Computed values

Task: estimate the PET-OMat-S (machine-learned potential) result for monoclinic ZrMn3In6 (Pm).
Answer: average volume per atom 20.4 Å3/atom

Q: What does DFT-r2SCAN give for Ti2RuAl3 (P63/mmc)?
A: The average volume per atom is 15.4 Å3/atom.

Q: What does MACE-MPA-0 (machine-learned potential) give for orthorhombic La6Ag3Au (Amm2)?
A: The average volume per atom is 29.5 Å3/atom.

Task: estimate the DFT-r2SCAN result for trigonal Mg4Nb2O9 (P-3c1).
Answer: average volume per atom 10.7 Å3/atom
In experiments on it, the volume is 10.79 Å³/atom (diffraction).

Task: estimate the DFT-r2SCAN result for tetragonal CsCaHCl2 (P4/mmm).
Answer: average volume per atom 27.5 Å3/atom

Task: estimate the DFT-r2SCAN result for monoclinic MgPbSe2 (C2/m).
Answer: average volume per atom 25.2 Å3/atom

Q: What does rev-vdW-DF2 give for monoclinic NbSnS3Se (Pm)?
A: The average volume per atom is 22.9 Å3/atom.

Task: estimate the DFT-PBEsol result for orthorhombic MgCdTe2 (Fdd2).
Answer: average volume per atom 33.8 Å3/atom

Task: estimate the SevenNet-l3i5 (machine-learned potential) result for orthorhombic TaMoCo5Al (Amm2).
Answer: average volume per atom 12.3 Å3/atom

Q: What does r²SCAN+rVV10 give for orthorhombic Mg2In4AlZnSn4 (I222)?
A: The average volume per atom is 24.4 Å3/atom.

Task: estimate the DFT-HSE06 result for trigonal CdCo2F6 (P-31m).
Answer: average volume per atom 13.0 Å3/atom

Q: What does r²SCAN+rVV10 give for monoclinic ferrous pyrophosphate (P21/c)?
A: The average volume per atom is 10.9 Å3/atom.
When it is measured, the volume is 10.37 Å³/atom (296 K, diffraction).

Task: estimate the SevenNet-0 (machine-learned potential) result for cubic TiTaMoCo (F-43m).
Answer: average volume per atom 15.1 Å3/atom

Task: estimate the GFN1-xTB (tight binding) result for orthorhombic InGa3AlP3As2 (C222).
Answer: average volume per atom 23.0 Å3/atom

Task: estimate the MACE-MPA-0 (machine-learned potential) result for monoclinic Y4Ga2SnGe3 (Cm).
Answer: average volume per atom 23.0 Å3/atom

Task: estimate the DFT-HSE06 result for orthorhombic NbTa4Mo4 (Imm2).
Answer: average volume per atom 16.7 Å3/atom